tetragonal PbCaZr2O6 (P4/mmm) / HSE06@PBE / calculated smallest direct gap 4.328 eV
orthorhombic ordered Ba0.5Sr0.5ZrO3 (Cmmm) / WC / calculated smallest direct gap 3.283 eV
TaVO5 (Cmcm), at 6 GPa / HSE / calculated smallest direct gap 2.478 eV
t-ZrO2, uniaxial strain ∥ [110]: +3.6% / HSE / calculated smallest direct gap 5.481 eV; vs lab value: ZrO2 (tetragonal, P42/nmc): smallest direct gap 5.87 eV (film, nanostructure, 5 nm layers in Al2O3 nanolaminate, Al2O3 absorption subtracted, optical transmission and reflection)
monoclinic ZnSnO2 (Pm) / HSE / calculated smallest direct gap 1.527 eV
monoclinic In3Cu5O4 (Pm), under an applied pressure of 4.5 GPa / HSE / calculated smallest direct gap 0.272 eV
Na2PtH6 (Fm-3m) / GW (G0W0@PBE) / calculated smallest direct gap 6.545 eV
cubic PbTiO3 (Pm-3m), started as Pm-3m / GGA-PBEsol / calculated smallest direct gap 1.585 eV
monoclinic AlB2N2As (Cm), at the lattice parameters of AlB2N2P / HSE / calculated smallest direct gap 2.115 eV
rhombohedral ordered LiCl0.5I0.5 (R-3m), (10-10) biaxial strain, ε∥ = -3.6%, ε⊥ = 0 / GW (G0W0@PBE) / calculated smallest direct gap 5.084 eV
triclinic HfGeZr2O8 (P1), uniaxial strain ∥ [100]: -0.75% / HSE06@PBE / calculated smallest direct gap 5.891 eV
cubic CsSnBr3 / HSE / calculated smallest direct gap 0.593 eV
monoclinic Mg5CdO6 (Cm) / HSE / calculated smallest direct gap 3.911 eV
orthorhombic Ti2GeO6 (C222) / HSE / calculated smallest direct gap 5.262 eV
Mg3ZnO4 (Pm-3m) / GGA-PBE / calculated smallest direct gap 3.047 eV
AlPO4 (I-4) / GW (G0W0@PBE) / calculated smallest direct gap 8.970 eV
Se (P3121), -0.8% biaxial strain in the (0001) plane / PBE+D3(BJ) / calculated smallest direct gap 0.429 eV; vs lab value: unstrained Se (P3221): smallest direct gap 1.95 eV (at an unstated temperature)
rhombohedral ordered Sc1.5Ga0.5YN3 (R3), at the lattice parameters of Sc3In2GaN6 / GGA-PBE / calculated smallest direct gap 2.974 eV
tetragonal Cu2CdTiS4 (I-42m), biaxial ε∥ = -1.5%, (110) plane / GGA-PBEsol / calculated smallest direct gap 0.783 eV
cooperite (PtS), biaxial ε∥ = -1%, (001) plane / r²SCAN / calculated smallest direct gap 0.803 eV; vs lab value: unstrained PtS (tetragonal, B17, P42/mmc): optical gap 0.8 eV (polycrystal)
monoclinic BiSbTe3 (C2/m) / HSE / calculated smallest direct gap 0.568 eV
triclinic LaBN2 (P-1), biaxial ε∥ = -3%, (010) plane / GGA-PBE / calculated smallest direct gap 2.145 eV
AlPN2 (R3m) / GGA-PBEsol / calculated smallest direct gap 1.462 eV
hexagonal ordered W0.5Mo0.5SeTe (P-6m2), uniaxial strain ∥ [1-100]: +2.25% / HSE06@PBE / calculated smallest direct gap 1.065 eV
wurtzite AlSb (P63mc), +0.5% biaxial strain in the (0001) plane / HSE06@PBE / calculated smallest direct gap 1.419 eV; vs lab value: AlSb (F-43m): smallest direct gap 2.22 eV (single crystal, 300 K, p-type, electroreflectance)
monoclinic OsSbSe (P2_1/c), biaxial ε∥ = +0.8%, (001) plane / HSE / calculated smallest direct gap 1.959 eV
LiAsO2 (P3m1) / r2SCAN+D3(BJ) / calculated smallest direct gap 2.713 eV
tetragonal Ge2SiN4 (I-42d), biaxial ε∥ = -3.6%, (001) plane / GGA-PBEsol / calculated smallest direct gap 2.954 eV
Sc2GaN3 (Immm) / LAK / calculated smallest direct gap 2.372 eV
orthorhombic SrCaTiSnO6 (Pmmm), under an applied pressure of 2.5 GPa / r²SCAN / calculated smallest direct gap 3.498 eV
Pb2BiTaO6 (Amm2), -0.5% biaxial strain in the (001) plane / HSE06@PBE (remark: doubtful: the step to a band edge, which was taken from another method's bands, may not hold here) / calculated smallest direct gap 2.761 eV
tetragonal ordered Hf0.5Zr0.5O2 (P-4m2) / HSE06@PBE / calculated smallest direct gap 6.457 eV